perovskite holmium scandate | r²SCAN | V/N: 12.1 Å³/atom [observed: volume 12.26 Å³/atom (diffraction)]
Mn₂AuHg (space group Fm3̄m, #225) | r²SCAN | V/N: 17.3 Å³/atom
BiPtI (space group P3m1, #156) | r2SCAN+D4 | V/N: 28.7 Å³/atom
Ba₃I₅Cl (space group Amm2, #38) | r2SCAN+rVV10 | V/N: 40.0 Å³/atom
Li₂PdSn₂ (space group P3̄m1, #164) | GGA-PBEsol | V/N: 19.1 Å³/atom
Li2IrH2 (space group I4/mmm) | r²SCAN | V/N: 9.0 Å³/atom
YBi₂O₄I (space group P4/mmm, #123) | r²SCAN | V/N: 18.5 Å³/atom [observed: volume 18.14 Å³/atom (diffraction)]
YMgCu₄ (space group F4̄3m, #216) | r²SCAN | V/N: 15.3 Å³/atom
ReBe₅ (space group F4̄3m, #216) | r²SCAN | V/N: 9.0 Å³/atom
SrHg₂Tl (space group P4/mmm, #123) | r²SCAN | V/N: 28.6 Å³/atom
NaSrTl2 (space group Fm-3m) | GGA-PBEsol | V/N: 29.3 Å³/atom
K₂InAlS₄ (space group I4̄, #82) | r²SCAN | V/N: 26.9 Å³/atom
Mg₂Pt₂B (space group P4/mbm, #127) | GGA-PBEsol | V/N: 14.8 Å³/atom
KPt2S3 (space group R-3m) | r²SCAN | V/N: 23.2 Å³/atom [observed: volume 22.63 Å³/atom (diffraction)]
Li₈NS (space group Pm3̄m, #221) | r²SCAN | V/N: 14.9 Å³/atom
BaRh2Sb2 (space group I4/mmm) | r2SCAN+rVV10 | V/N: 24.5 Å³/atom
NaAuAl (space group Pnma, #62) | r²SCAN | V/N: 19.9 Å³/atom
Pd₂AuH₂ (space group I4/mmm, #139) | r²SCAN | V/N: 10.5 Å³/atom
lithium thioantimonate (space group Pmn2₁, #31) | r2SCAN+rVV10 | V/N: 21.5 Å³/atom
potassium tetrasilicate wadeite | r²SCAN | V/N: 12.0 Å³/atom [observed: volume 12.00 Å³/atom (diffraction)]
Nb₂InSb₃ (space group P4̄m2, #115) | r²SCAN | V/N: 21.9 Å³/atom
Sr19V12O49 (space group P3) | r²SCAN | V/N: 16.5 Å³/atom
KLa₂Ta₃O₁₁ (space group P321, #150) | r²SCAN | V/N: 13.7 Å³/atom
Tl₄OF₂ (space group R3̄m, #166) | r2SCAN+rVV10 | V/N: 22.8 Å³/atom